Computed values

Compound	Space group	Method	Atomic volume [Å3/atom]	expt.
Sc7NbB16	P6/mmm	DFT (r2SCAN)	10	-
Ag2HgSI2	Cmc2_1	r²SCAN+rVV10	31	volume 30.60 Å³/atom (diffraction)
Ga4C3	R-3m	hybrid DFT (HSE06)	12	-
TiCuGa2	P4/mmm	DFT (r2SCAN)	14	-
Y11Al20MoO48	F222	DFT (r2SCAN)	11	-
Tl2ZrSeS2	P2_1/m	HSE06+D3	25	-
Pd4In3	R-3	DFT (r2SCAN)	17	-
Y12Bi3PO28	C2/m	r²SCANh	13	-